First-principles data

cubic barium stannate, substitutional Rb impurity at the Ba site, 1 of 7 replaced by PET-OMAD-S (machine-learned potential) => substitution energy 3.75 eV
InBAl₂Sb₄ in Pmm2, orthorhombic, neutral Sb vacancy (next to 2 Al and 2 B), 32-atom supercell by DFT-PBEsol => mean radial displacement of the defect's first coordination shell (positive outward) 0.095 Å, maximum displacement of a host atom from its unrelaxed position 0.665 Å
rock-salt LuBi in Fm-3m, (001) surface, 18.4 Å film by DFT (LDA) (remark: doubtful: it includes the strain energy of another functional's geometry) => surface energy 0.68 J/m2
HfPbSi₄N₈ in R3m, rhombohedral by GFN1-xTB (tight binding) => bulk modulus B 166 GPa
niobium by SevenNet-0 (machine-learned potential) => volume 18.3 Å3/atom; vs measured: volume = 18.07 Å³/atom (diffraction)
VRuSi(110) in F4̄3m, cubic, thickness t = 8.0 Å by DFT-PBE => DOS near E_F (about ±0.2 eV) 1.232 states/eV per atom
Sr₃ZrSn₂O₉ in Cmmm, orthorhombic by DFT-PBEsol (remark: doubtful) => orientationally averaged effective hole mass (harmonic average) 1.118 m0
platinum(001), thickness t = 6.0 Å by EAM (force field) => surface energy 2.15 J/m2; vs measured: Pt (Fm-3m): mean surface energy = 2.28 J/m² (solid at melting point)
GeBi₂I₂ in R3̄m, rhombohedral by DFT (LDA) (remark: doubtful) => DOS near E_F (about ±0.2 eV) 0.038 states/eV per atom
Fe₃Sn(0001) in P6₃/mmc, hexagonal, thickness t = 8.5 Å by DFT (r2SCAN) => DOS near E_F (about ±0.2 eV) 0.807 states/eV per atom, electron spin polarization in an energy window around E_F -58.48 %, highest spin moment of any atom 2.812 μ_B
Ga₂AlAsSb₂ in P3m1, trigonal by DFT-PBEsol => volume 26.8 Å3/atom
W₂Mo₂S₅Te₃ in Cm, monoclinic by PBE+D3(BJ) => volume 20.8 Å3/atom
Fe₂Cu₄PtNi in Amm2, orthorhombic by DFT (r2SCAN) => DOS near E_F (about ±0.4 eV) 0.586 states/eV per atom, electron spin polarization in an energy window around E_F -54.76 %, highest spin moment of any atom 3.213 μ_B, Fe₆PtNi–Cu₆PtNi mixing energy (P6̄m2 endmembers as reference) 26.36 meV per atom
wurtzite AlP in P63mc, (11-20) surface, 11.7 Å film by HSE06@PBE => calculated minimum direct energy gap 2.617 eV; vs measured: bulk AlP (F-43m): smallest direct gap = 3.6 eV (298 K, at zone centre)
ordered In₀.₅Al₀.₅N(100) in Pmn2₁, orthorhombic, thickness t = 8.2 Å by DFT (LDA) => conduction band minimum below the vacuum level 4.58 eV
CaMnSi in P4/nmm, neutral Ca vacancy, 24-atom cell, from the pure elements by PET-OMat-S (machine-learned potential) (remark: doubtful: it relaxed to a cell whose proportions differ from the given one's by over 8%) => ΔE_f 2.06 eV
SrSnP in P4/nmm, tetragonal by revPBE (remark: doubtful: it includes the strain energy of another functional's geometry) => E_f -0.78 eV atom⁻¹
sodium bismuth sulfide(112̄0) in R3̄m, rhombohedral, thickness t = 12.2 Å by HSE06@PBE => calculated minimum direct energy gap 2.398 eV; vs measured: NaBiS2 (alloy, Fm-3m): band gap = 1.4 eV (nanostructure, optical absorption)
Cd₂AsCl(112̄0) in P3m1, trigonal, thickness t = 4.4 Å by hybrid DFT (HSE06) => calculated band gap E_g 2.55 eV
Al₂CS(112̄0) in R3m, rhombohedral, thickness t = 13.8 Å by DFT (LDA) => ionization potential (IP) 4.77 eV
HfGeSi₄N₈ in I4̄, tetragonal by PW91 (remark: doubtful: it includes the strain energy of another functional's geometry) => GeSi₂N₄–HfSi₂N₄ mixing energy (I4̄2d endmembers as reference) 59.89 meV per atom
GeAlAsSe in P4/mmm, (110) surface, 13.7 Å film by PET-OMat-S (machine-learned potential) => surface energy 0.24 J/m2
Mg3ZnO4 in R-3m, (11-20) surface, 6.0 Å film by DFT-PBE => calculated band gap E_g 1.44 eV
BiSb₅Te₉ in Cm, monoclinic by PBE+D3(BJ) => volume 31.8 Å3/atom
ordered NiSi₀.₅Ge₀.₅(010) in Pmc2₁, orthorhombic, thickness t = 17.3 Å by DFT (r2SCAN) (remark: doubtful: it includes the strain energy of another functional's geometry) => surface energy 2.18 J/m2
VMo₃Te₈ in Pm, monoclinic by r²SCAN+rVV10+SOC => DOS near E_F (about ±0.4 eV) 0.365 states/eV per atom
wurtzite cadmium sulfide(112̄0), thickness t = 8.4 Å by DFT (LDA) => ionization potential (IP) 6.35 eV; vs measured: CdS (P63mc): ionisation energy = 7.21 eV
HfTiSn₂O₈ in P3m1, trigonal by DFT (r2SCAN) (remark: doubtful: it includes the strain energy of another functional's geometry) => HfTi₃O₈–HfSn₃O₈ mixing energy (P3m1 endmembers as reference) -18.86 meV per atom
cesium iodide, (110) film, roughly 10 angstroms thick by DFT-PBE => a 4.670 Å, cell length b 6.604 Å, mean nearest-neighbour (NN) spacing 4.001 Å, thickness between the outermost atoms 6.572 Å
SnCSi in P3m1, (11-20) surface, 3.6 Å film by hybrid DFT (HSE06) => calculated minimum direct energy gap 1.876 eV
K6Cl5Br in P2/m, (110) surface, 7.9 Å film by PBE+D3 => calculated minimum direct energy gap 3.244 eV
Y2SbNbO8 in C2 by HSE06@PBE => calculated band gap E_g 4.43 eV